- tetragonal PbTiO3 (P4mm), +1.5% biaxial strain in the (100) plane: PBE0 calculated E_g^dir 4.411 eV
- CoPd (P3m1), +1.5% uniaxial strain along [1-100]: AM05 DOS near E_F (about ±0.2 eV) 0.945 states/eV per atom, near-E_F spin polarization -68.38 %, max. atomic spin moment m_s 1.919 μB; vs expt.: unstrained CoPd (alloy, Fm-3m): ordered moment = 2 μB (for Co, neutron diffuse scattering)
- rhombohedral SrAl2TiO6 (R32): PW91 mean atomic volume 10 Å³ per atom
- MoReTe4 (P-6m2): rev-vdW-DF2 DOS near E_F (about ±0.2 eV) 0.639 states/eV per atom
- monoclinic AlPS2Te2 (C2), +3% (001) biaxial strain: PBE+D3(BJ) (remark: without LO-TO splitting) highest Γ-point phonon frequency 513 1/cm
- WV3Se4Te4 (P3m1): hybrid DFT (HSE06) net magnetic moment μ 0.3 μB per atom
- SrPbTi2O6 (Pmm2), +3% shear strain between [001] and [100]: DFT (r2SCAN) low-frequency dielectric constant 83; vs expt.: unstrained SrPbTi2O6 (alloy, P4mm): static permittivity = 813 (298 K, dielectric measurement at 100 Hz)
- orthorhombic PdPt3 (Pmmm): DFT (PBEsol) mass per unit volume 19.32 g/cc, average nearest-neighbor distance 2.756 Å, unit-cell edge length a 2.756 Å, cell parameter along the b axis 3.907 Å, length of lattice vector c 5.520 Å, average of the 12 shortest interatomic distances from the Pt site 2.760 Å
- Li3AgCl3Br (I4mm), +2% uniaxial strain along [110]: DFT (PBE) unit-cell edge length a 5.233 Å, length of lattice vector c 11.95 Å, mass per unit volume 3.197 g/cc, average nearest-neighbor distance 2.529 Å, shortest Cl–neighbor distance in the first coordination shell 2.401 Å, mean strain normal to the load axis -0.949 %
- SnSSe (P-3m1), -2.4% biaxial strain in the (0001) plane: DFT (LDA) mean atomic volume 22 Å³ per atom
- CoPd2NiGe4 (Pm): DFT (PBEsol) DOS near E_F (about ±0.2 eV) 0.326 states/eV per atom
- Y2FeAlO6 (P4/mmm), at 12 GPa: PBE+U net magnetic moment μ 0.5 μB per atom
- SnGe3 (P-4m2): PET-OMAD-S (machine-learned potential) mean atomic volume 26 Å³ per atom
- monoclinic In2GaAl3N6 (Cm): HSE06@PBE calculated bandgap energy 2.6 eV
- tetragonal CuI2 (P4/mmm): PBE+D3(BJ) unit-cell edge length a 5.187 Å, length of lattice vector c 4.169 Å, mass per unit volume 4.699 g/cc, average nearest-neighbor distance 2.593 Å
- WMo2S6, freestanding sheet, ε_biax = +2.4% in plane: SCAN electron affinity 4.6 eV
- cubic RbZnF3, +2% (110) biaxial strain: DFT (PBE) lowest zone-centre optic mode frequency (negative when imaginary) 99.02 1/cm, ε_∞ (isotropic average) 2.473, long-wavelength index of refraction (isotropic average) 1.573; vs expt.: unstrained RbZnF3 (Pm-3m): refractive index = 1.508 (powder, at 589 nm, grain immersion)
- marcasite-type FeSe2 (Pnnm): DFT (PBEsol) formation enthalpy -0.5 eV/atom; vs expt.: formation enthalpy = -108.7 kJ/mol (powder, 298.15 K, assessed thermochemical data)
- Sb2Te3, sheet: DFT (PBE) average in-plane Young's modulus of the sheet 59.77 N/m
- rhombohedral CrBr3, uniaxial strain ε = -1.5% along [1-100]: WC max. atomic spin moment m_s 3.083 μB; vs expt.: unstrained CrBr3 (rhombohedral layered, R-3): ordered moment = 2.74 μB (for Cr, 6 K, neutron powder diffraction)
- Co4GeSi3 (R3), +0.5% uniaxial strain along [0001]: GFN1-xTB (tight binding) mean atomic volume 12 Å³ per atom
- tetragonal Hf2CrMoN4 (P4mm): PET-OMat-S (machine-learned potential) (remark: not the ground state) shear modulus (VRH average) 106.9 GPa, Hill-averaged Young's modulus 279.2 GPa, elastic tensor component C11 402.4 GPa, elastic tensor component C12 195.2 GPa, elastic tensor component C13 122.7 GPa, elastic tensor component C33 473.9 GPa
- orthorhombic TaWC2 (Pmm2), -1% (001) biaxial strain: DFT (r2SCAN) distance from carbon to the furthest atom in its first coordination sphere 2.265 Å, strain along the (001) plane normal 0.666 %
- cubic CoTi (Pm-3m): DFT (PBE) DOS near E_F (about ±0.2 eV) 0.862 states/eV per atom, average v_F 3.481 10⁵ m/s, shear modulus (VRH average) 68.50 GPa, Hill-averaged Young's modulus 180.6 GPa, elastic tensor component C11 257.4 GPa, elastic tensor component C12 119.1 GPa; vs expt.: shear modulus = 54 GPa, Young's modulus = 143 GPa, C11 = 203 GPa (rectangular parallelepiped resonance), C12 = 129 GPa (rectangular parallelepiped resonance)
- rhombohedral ScYAl2O6 (R32): MACE-MPA-0 (machine-learned potential) (remark: without LO-TO splitting) highest Γ-point phonon frequency 749 1/cm
- rhombohedral Li2Cd2NP (R3m): DFT (PBE) (remark: doubtful: it includes the strain energy of another functional's geometry) formation enthalpy -0.1 eV/atom
- Pt3LiPd (P21/m): SCAN (remark: doubtful: it includes the strain energy of another functional's geometry) energy relative to the ordered P2/m structure 23.50 meV per atom
- hexagonal ThGa2 (P6/mmm), +1.5% biaxial strain in (0001), no Poisson relaxation: DFT (PBEsol) lowest zone-centre optic mode frequency (negative when imaginary) 33.24 1/cm
- PbSbAsO6 (P312): hybrid DFT (HSE06) calculated E_g^dir 3.646 eV
- orthorhombic MoAg (Cmmm): optB88-vdW formation enthalpy 0.5 eV/atom
- alpha-quartz SiO2, -4.5% (0001) biaxial strain: Tersoff (force field) mean atomic volume 13 Å³ per atom; vs expt.: unstrained SiO2 (P3221): volume = 13.03 Å³/atom (diffraction)
- triclinic Ba4Hf3ZrS12 (P-1): DFT (r2SCAN) mean atomic volume 25 Å³ per atom